Computed values

[r2SCAN] B2 CoAl (Pm-3m): lattice constant a = 2.821 Å; vs observed: a = 2.86 Å
[r2SCAN] pyrite-type SiN2, W(Si) defect, sublattice concentration 1/16: lattice constant a = 4.483 Å, mean distance from the doped site to its 6 nearest neighbours = 2.039 Å, change in volume per atom = 2.913 %
[r2SCAN] orthorhombic Pd2Au3In (Fddd), Ga(In) defect, 16.7% Ga doping: lattice constant a = 5.802 Å, lattice constant b = 8.102 Å, lattice constant c = 17.20 Å, mean distance from the doped site to its 12 nearest neighbours = 2.840 Å, change in volume per atom = -0.767 %
[r2SCAN] K2Pd3Se4 (Fmmm): lattice constant a = 6.364 Å, lattice constant b = 10.99 Å, lattice constant c = 13.35 Å, density = 5.075 g/cm³, mean distance to the nearest neighbour = 2.706 Å, shortest distance between two atoms = 2.465 Å
[r2SCAN] A15 Nb3Te, Cd(Nb) defect, sublattice concentration 1/24: lattice constant a = 5.290 Å, mean distance from the doped site to its 14 nearest neighbours = 3.117 Å, change in volume per atom = 1.246 %
[r2SCAN] monoclinic KCu2TaSe4 (Pm): lattice constant a = 5.674 Å, lattice constant b = 7.748 Å, lattice constant c = 9.974 Å
[HSE06] Ba3Ca3As2P4 (P-62m), Ga substituting for As, 1 in 6: lattice constant a = 8.076 Å, lattice constant c = 6.308 Å, mean distance from the doped site to its nearest neighbour = 2.605 Å, change in volume per atom = 0.596 %
[r2SCAN] triclinic PtSi4P4 (P1), B(Si) defect (site 4 of 4), sublattice concentration 1/16: lattice constant a = 5.067 Å, lattice constant b = 5.909 Å, lattice constant c = 6.080 Å, mean distance from the doped site to its 4 nearest neighbours = 2.085 Å, change in volume per atom = -2.351 %
[r2SCAN+rVV10] trigonal TiMo3Se2Te6 (P3m1): lattice constant a = 3.528 Å, lattice constant c = 27.65 Å
[r2SCAN] triclinic RbAg3Te2 (P-1), Mn(Ag) defect (next to 7 Ag and 3 Te), sublattice concentration 1/18: lattice constant a = 4.568 Å, lattice constant b = 9.079 Å, lattice constant c = 9.413 Å, mean distance from the doped site to its 10 nearest neighbours = 3.026 Å, change in volume per atom = -0.043 %
[r2SCAN] rhombohedral ordered Sc0.5In0.5N (R3m), O(N) defect (site 2 of 8), sublattice concentration 1/24: lattice constant a = 3.244 Å, lattice constant c = 63.10 Å, mean distance from the doped site to its 6 nearest neighbours = 2.317 Å, change in volume per atom = -0.098 %
[r2SCAN] monoclinic Sc2ZnSnN4 (Pm), Cd(Zn) defect, sublattice concentration 1/4: lattice constant a = 5.371 Å, lattice constant b = 3.481 Å, lattice constant c = 6.070 Å, mean distance from the doped site to its 4 nearest neighbours = 2.268 Å, change in volume per atom = 1.754 %